DFT results

## Mn2AlB2 MAB phase in Cmmm
r2SCAN meta-GGA results
N(E) within ~0.2 eV of EF: 0.830 states/eV per atom
spin polarization around the Fermi energy: -24.50 %
largest single-site spin moment (m_max): 2.026 μ_B
measured: ordered moment 0.71 μB (for Mn, 1.6 K, neutron powder diffraction)

## trigonal CdZnS2 (cadmium zinc sulfide) in P3m1
vdW-DF-cx results
V/N: 22.5 Å³/atom

## tetragonal Hf2ZrTiO8 (hafnium zirconium titanium oxide) in P-4m2
DFT (PBE) results
average electron effective mass: 1.32 m0

## tetragonal La2RuAlO6 (lanthanum ruthenium aluminum oxide) in P4/mmm, 5 GPa
DFT (PBE) results
N(E) within ~0.2 eV of EF: 0.341 states/eV per atom
spin polarization around the Fermi energy: -5.75 %

## rhombohedral LiNO3 in R-3c, under uniaxial strain of +0.75% in the [11-20] direction
HSE06@PBE results
calculated minimum direct energy gap: 5.571 eV

## trigonal CdZnTe2 (cadmium zinc telluride) in P3m1, +1% isotropic strain within the (0001) plane
r2SCAN meta-GGA results
a: 4.504 angstrom
c lattice constant: 7.349 angstrom
density: 5.569 g/cm3
average nearest-neighbor distance: 2.709 angstrom
shortest center-to-vertex distance in the Te coordination polyhedron: 2.653 angstrom
maximum first-shell bond length around tellurium: 2.832 angstrom

## Cu2CdSnO4 in P-3m1
PBE+D3(BJ) results
V/N: 13.0 Å³/atom

## cubic Sr2InNbO6 (strontium indium niobium oxide) in Fm-3m, at the lattice parameters of Sr2InVO6
DFT-LDA results
calculated bandgap energy: 3.92 eV

## rhombohedral MgZnO2 (magnesium zinc oxide) in R-3m, under uniaxial strain of +2% in the [1-100] direction
PET-OMAD-S (machine-learned potential) results
lowest zone-centre optic mode frequency (negative when imaginary): 147.2 cm⁻¹

## orthorhombic Ni-Ag compound NiAg3 in Cmmm
DFT (PBE) results
density: 9.892 g/cm3
average nearest-neighbor distance: 2.821 angstrom
a: 5.685 angstrom
length of lattice vector b: 7.891 angstrom
c lattice constant: 2.861 angstrom
mean distance d_avg of the 12 nearest atoms from the Ni site: 2.831 angstrom

## rhombohedral In2SeS in R3m
PBE+D3(BJ) results
hole effective mass (harmonic mean over directions): 0.167 m0
modulus of rigidity (Hill average): 15.57 GPa
VRH Young's modulus: 39.54 GPa
stiffness matrix element C11: 69.12 GPa
stiffness matrix element C12: 22.56 GPa

## TaNbTe2Se2, atomically thin sheet
WC results
N(E) within ~0.2 eV of EF: 0.788 states/eV per atom

## ScNiAs in F-43m
r2SCAN meta-GGA results
average electron effective mass: 1.01 m0

## monoclinic SiGe in Cm, biaxially strained by +3% in the (001) plane, cell otherwise fixed
CHGNet 0.3.0 (machine-learned potential) results
strain energy: 13.42 meV/atom
mean biaxial stress (tension positive): 2.985 GPa

## cubic KLaTi2O6 (potassium lanthanum titanium oxide) in Fm-3m
DFT (PBEsol) results
modulus of rigidity (Hill average): 113.3 GPa
VRH Young's modulus: 284.3 GPa
stiffness matrix element C11: 357.0 GPa
stiffness matrix element C12: 111.2 GPa
stiffness matrix element C44: 107.3 GPa

## Cd2Hg2SeTe3 in R3m, -0.75% biaxial strain in the (0001) plane
Stillinger-Weber (force field) results
strain energy: 0.925 meV/atom
mean biaxial stress (tension positive): -0.612 GPa